First-principles data

Rb2Cu2TiS4 in P4_2/mcm, tetragonal; PBEsol; formation energy -1.09 eV/atom
chalcopyrite CdGeAs2 in I-42d; revPBE; lattice constant a 6.103 Å; lattice constant c 11.560 Å [measured: a = 5.943, c = 11.217 Å (tetragonal)]
titanium(IV) chloride in P2_1/c, monoclinic; PBEsol; lattice constant a 10.148 Å; lattice constant b 6.783 Å; lattice constant c 10.155 Å; cell angle β 102.27 degrees
calcium carbide in I4/mmm, tetragonal; HSEsol; volume 15.5 Å³/atom [measured: CaC2 (P-1): volume 16.32 Å³/atom (diffraction)]
rhombohedral perovskite cesium germanium tribromide; vdW-DF2; volume 39.2 Å³/atom
zinc-blende gallium antimonide; rev-vdW-DF2; formation energy -0.13 eV/atom [measured: formation enthalpy -41.9 kJ/mol]
rock-salt barium sulfide in Fm-3m, cubic; PBE0 (remark: of the electrons alone, at long wavelengths); refractive index 2.06; birefringence 0.000 [measured: refractive index 2.155 (B1, rock salt, at 589 nm)]
lithium nickel phosphate in Pnma, orthorhombic; HSE06+D3 (remark: D3 may have made this false; the highest polar mode's); TO phonon at Γ 1171 cm⁻¹
triclinic thallium antimony sulfide; OFR2; lattice constant a 6.139 Å; lattice constant b 6.306 Å; lattice constant c 11.739 Å; cell angle α 101.46 degrees; cell angle β 97.11 degrees; cell angle γ 104.14 degrees [measured: a = 6.123, b = 6.293, c = 11.838 Å (on the paper's own axes)]
rhombohedral arsenic; revTPSS; elastic constant C33 38.1 GPa; elastic constant C44 48.6 GPa; elastic constant C66 44.8 GPa [measured: C33 59.1 GPa (α-As), C44 22.6 GPa (α-As), C66 50 GPa (single crystal, ultrasonic pulse echo)]
hercynite (iron aluminate); HSE06; isotropic shear modulus 86.7 GPa; isotropic Young's modulus 228 GPa; isotropic Poisson's ratio 0.316; elastic constant C11 274 GPa; elastic constant C12 173 GPa; elastic constant C13 173 GPa [measured: shear modulus 83.95 GPa (spinel, 298 K, Hill average from single-crystal constants, ultrasonic pulse), Poisson's ratio 0.324 (spinel, 298 K, Hill average from single-crystal constants, ultrasonic pulse), C11 266 GPa (hercynite, spinel, single crystal, 298 K), C12 182.5 GPa (single crystal, MHz ultrasonics)]
geversite (platinum diantimonide); optB88-vdW; elastic constant C33 205 GPa; elastic constant C44 42.5 GPa; elastic constant C66 42.5 GPa [measured: C44 59 GPa (pyrite, single crystal, 298 K, ultrasonic pulse-echo)]